First-principles data

Crystal; Symmetry; System; Theory; Remark; Result; measured
D8m pentavanadium trisilicide; -; -; DFT (PBEsol); -; "density 5.555 g/cm³; mean distance to the nearest neighbour 2.430 Å; lattice constant a 9.309 Å; lattice constant c 4.677 Å; mean distance from the V site to its first shell of neighbours 2.739 Å"; density = 5.27 g/cm³ (specific gravity), a = 9.428, c = 4.75 Å (T1, tetragonal)
orthorhombic CdZnSnO4; #51; -2% uniaxial strain along [001]; MACE-MPA-0 (machine-learned potential); -; volume 13 Å³/atom; -
monoclinic C6Cl2N2S4; #14; at 8 GPa; r²SCAN+D3(BJ); -; "lattice constant a 3.369 Å; lattice constant b 7.341 Å; lattice constant c 15.04 Å; density 2.713 g/cm³; mean distance to the nearest neighbour 1.482 Å; shortest distance from S to its first shell of neighbours 1.624 Å"; C6Cl2N2S4 (P21/c): a = 3.85, b = 7.958, c = 15.528 Å (293 K, X-ray diffraction, on the paper's own axes)
2H-cuprous aluminate; -; +1.6% uniaxial strain along [11-20]; r²SCAN+D3(BJ); -; electron effective mass 0.71 m_e; -
Ag2BiAlSe4; C2/m; -; PET-OMat-S (machine-learned potential); -; "shear modulus (Hill average) 16.93 GPa; Young's modulus (Hill average) 46.23 GPa; Poisson's ratio (Hill average) 0.365; longitudinal speed of sound in a polycrystal 3.374 km/s; transverse speed of sound in a polycrystal 1.555 km/s; elastic Debye temperature 184.1 K"; -
monoclinic Cu3Co4Ag; #8; -; DFT (PBEsol); -; "density 9.566 g/cm³; mean distance to the nearest neighbour 2.436 Å; lattice constant a 9.310 Å; lattice constant b 2.553 Å; lattice constant c 8.763 Å; β of the conventional cell 117.1 °"; -
monoclinic C6H18BGaO; #14; at 0.5 GPa; r²SCAN+D3(BJ); -; volume 8 Å³/atom; C6H18BGaO (P21/c) at ambient pressure: volume = 9.26 Å³/atom (190 K, diffraction)
tetragonal Sc5RhPd4; #123; -; vdW-DF-C09; -; density of states within about 0.2 eV of the Fermi level 0.637 states/eV per atom; -
rhombohedral perovskite LaCuO3; -; +1% uniaxial strain along [11-20]; PET-MAD-S 1.6 (machine-learned potential); -; volume 11 Å³/atom; unstrained LaCuO3 (R-3c): volume = 11.54 Å³/atom (diffraction)
triclinic Ca2CrP3; #2; -2% biaxial strain in the (001) plane; DFT (PBEsol); -; volume 19 Å³/atom; -
tetragonal Cr13CoIr2; #123; -; r2SCAN meta-GGA; "doubtful; without LO-TO splitting"; highest zone-center phonon 314 cm-1; -
monoclinic GaAlNSb; #10; -; PET-OMAD-S (machine-learned potential); -; volume 21 Å³/atom; -
trigonal In5AlP5Sb; #156; +1% uniaxial strain along [1-100]; HSE06 hybrid DFT; -; computed band gap 0.3 eV; -
orthorhombic C8H4Cr2Se8P2; #64; -; r2SCAN meta-GGA; -; hole mass (harmonic mean over directions) 0.820 m_e; -
La2Li3AlPb4; P-4m2; -; HSE06 hybrid DFT; -; computed band gap 0.0 eV; -
AuAg4Zn4; I4/mmm; -; MACE-MPA-0 (machine-learned potential); doubtful: it relaxed to a cell whose proportions differ from the given one's by over 8%; bulk modulus 87 GPa; -